Computed values

Si2GeP3, sheet; HSE06; electron affinity 3.7 eV
3R-WS2, atomically thin sheet, 1 layer; LDA; electron affinity 4.0 eV
ordered Sn0.5Ge0.5Se0.5Te0.5 in #160, (11-20) surface plane, 6.3 Å film; PBEsol; electron affinity 4.2 eV
ordered Ge0.25Si0.75 in #10, (1 0 0) surface plane, 19.2 Å film, hydrogen-capped; HSE06@PBE; electron affinity 3.6 eV
KBiS2 in R-3m, (11-20) surface, 12.3 Å film; r2SCAN; electron affinity 2.4 eV
B2PSb in #156, (11-20) surface plane, 8.7 Å film; revPBE; electron affinity 4.3 eV
CdHg2Te3 in Imm2, (010) surface, 20.7 Å film; PBE; electron affinity 4.6 eV
TlGeF3, Pb incorporated on the Tl sublattice (PbTl) in a sheet, 1 in 4; PBEsol (remark: doubtful); electron affinity 3.2 eV
HfZrO4 in Pmmn, (100) surface, 3.6 Å film; PBEsol; electron affinity 2.5 eV
Ge2BiSb3Te8 in #8, atomically thin sheet, 1 layer; HSE06@PBE (remark: doubtful); electron affinity 4.0 eV
SnSSe in #156, atomically thin sheet, 2 layers; PBE+D3(BJ); electron affinity 5.5 eV
TlGaGe2Te2 in #160, atomically thin sheet, 1 layer; r2SCAN+rVV10 (remark: doubtful); electron affinity 4.6 eV
ordered Mg0.8Zn0.2O in #12, (1 0 0) surface plane, 17.2 Å film; SCAN; electron affinity 3.9 eV
ordered Mg0.25Cd0.5Hg0.25Se in #8, (0 1 0) surface plane, 6.4 Å film; PBEsol; electron affinity 4.2 eV
corundum-type In2S3, (0001) surface plane, 11.7 Å film; PBEsol; electron affinity 5.9 eV
Al2NP in #160, (11-20) surface plane, 8.6 Å film; rSCAN; electron affinity 4.2 eV
chromatite (CaCrO4), (1 1 0) surface plane, 7.8 Å film; PBE (remark: doubtful); electron affinity 5.2 eV
GeAsSe in #52, atomically thin sheet, 3 layers; HSE06+D3(BJ); electron affinity 3.7 eV
ordered AlP0.5As0.5 in #160, (11-20) surface plane, 9.9 Å film; LDA; electron affinity 4.9 eV
Hf3SnSe2S6, neutral Se monovacancy (VSe) in a sheet, 36-atom cell; PBEsol; electron affinity 5.4 eV
rhombohedral CrBr3, atomically thin sheet, 2 layers; SCAN; electron affinity 4.6 eV
Ga2SeS in P3m1, sheet, 1 layer; PBEsol+D3(BJ) (remark: doubtful); electron affinity 3.5 eV
CdSnO3 in #12, (1 0 0) surface plane, 17.4 Å film; PBE; electron affinity 6.1 eV
zinc-blende ZnSe in F-43m, (110) surface, 12.0 Å film; PBEsol; electron affinity 4.0 eV [experimental value: electron affinity = 4.12 eV ((110) face, photoemission ionisation energy minus band gap)]
WSSe in #8, atomically thin sheet, 2 layers; PBE (remark: doubtful); electron affinity 3.9 eV
B2NP in #160, (11-20) surface plane, 7.2 Å film; LDA; electron affinity 5.1 eV
ordered Mg0.5Zn0.5O in #123, (1 1 0) surface plane, 12.7 Å film; PBEsol+D3(BJ); electron affinity 2.8 eV
TeS3 in Im-3m, (111) surface, 4.8 Å film; PBEsol; electron affinity 5.9 eV
monoclinic InGaO3 in #12, (0 0 1) surface plane, 17.9 Å film; PBE; electron affinity 5.9 eV
LaYO3 in P3m1, (11-20) surface, 5.7 Å film; HSE06@PBE; electron affinity 1.1 eV
PbZnS2 in Cm, (010) surface, 5.7 Å film; PBEsol (remark: doubtful: the cells may differ in a second way, such as a distortion that only some of them made, so their differences needn't come from the stated change); electron affinity 4.4 eV
lonsdaleite Ge, (10-10) surface plane, 10.4 Å film, hydrogen-capped; PBEsol; electron affinity 3.6 eV